Simulation summary

Q: What does r²SCAN give for the tetragonal TaAl2Si(110) surface (I4/mmm)?
A: The surface energy is 1.2 J/m^2.

Q: What does r²SCAN give for cubic Hf3Os4Ga (Im-3m)?
A: The enthalpy of formation is -0.6 eV atom⁻¹.

Q: What does r²SCAN give for chalcopyrite BeGeN2?
A: The magnetization M is 0.0 μ_B/atom.

Task: estimate the r2SCAN+rVV10 result for tetragonal BeGa2Se4 (I-4).
Answer: ρ 4.99 g/cm^3, energy relative to competing phases -10 meV per atom and cohesive energy (E_coh) 3.73 eV atom⁻¹

Task: estimate the r2SCAN+rVV10 result for monoclinic CdSn2O2(PO4)2 (P2_1/c).
Answer: magnetization M 0.0 μ_B/atom

Task: estimate the r²SCAN result for Sr3LaAlNb4SiO14 (P21).
Answer: enthalpy of formation -3.1 eV atom⁻¹

Task: estimate the r²SCAN result for the (011) surface of LiZr2N3 (Immm).
Answer: surface energy 1.3 J/m^2

Task: estimate the r²SCAN result for the hexagonal Zr3Nb2Ga3C(0001) surface (P6_3/mcm).
Answer: workfunction 3.6 eV

Task: estimate the an estimate of Ce³⁺'s light (PBEsol ΔSCF and a learned potential's force constants) result for monoclinic Li4Sr2CaSi2N6 (C2/m).
Answer: estimated Ce³⁺ Stokes shift 0.18 eV and estimated spectral width of each of the two luminescence bands of trivalent cerium at room temperature 176 meV

Q: What does r²SCAN give for BaCu2O(AsO4) (P212121)?
A: The enthalpy of formation is -1.6 eV atom⁻¹.

Q: What does HSE give for K4BaTeBr4 (I4/m)?
A: The atomic volume is 39 Å³ per atom.

Task: estimate the RPBE result for the rhombohedral SrO(01-12) surface (R-3m) (remark: on (01−12), C next to Sr, H to O).
Answer: dissociative chemisorption energy of CH4 with fragments on neighbouring sites at the RPBE level 0.21 eV

Task: estimate the r²SCAN result for monoclinic Zn2GaPN4 (Pc).
Answer: G-modulus 109 GPa and modulus of elasticity in tension 277 GPa

Task: estimate the r²SCAN result for the hexagonal NaSc2Al7C7(0001) surface (P-6m2).
Answer: ionization potential 1.8 eV

Q: What does HSE06+D3 give for K4Na2(O2)3 (Pbca)?
A: The calculated electronic band gap is 4.4 eV.

Q: What does r²SCAN give for Y2NS (R-3m)?
A: The G-modulus is 84 GPa and the modulus of elasticity in tension is 207 GPa.

Task: estimate the r2SCAN+U+rVV10 result for the (001) surface of Bi3CuO5 (P21/m).
Answer: ionization potential 4.5 eV

Q: What does r²SCAN give for cubic Pr2Ti2O7 (Fd-3m)?
A: The G-modulus is 100 GPa and the modulus of elasticity in tension is 257 GPa.

Q: What does r2SCAN+U give for LiTa(BO3)2 (R-3)?
A: The bulk elastic modulus is 70 GPa.

Task: estimate the r2SCAN+rVV10 result for the trigonal Ga5AlSb5As(11-20) surface (P3m1).
Answer: surface energy 0.7 J/m^2

Q: What does r²SCAN give for orthorhombic LiYO2 (Pnma)?
A: The G-modulus is 64 GPa and the modulus of elasticity in tension is 165 GPa.

Q: What does r²SCAN give for rhombohedral Lu2HfO4S (R-3m)?
A: The atomic volume is 14 Å³ per atom.

Task: estimate the HSE result for AgAuF4 (Cmc21).
Answer: calculated electronic band gap 2.8 eV

Task: estimate the r²SCAN result for orthorhombic MnIr2 (Cmcm).
Answer: enthalpy of formation -0.2 eV atom⁻¹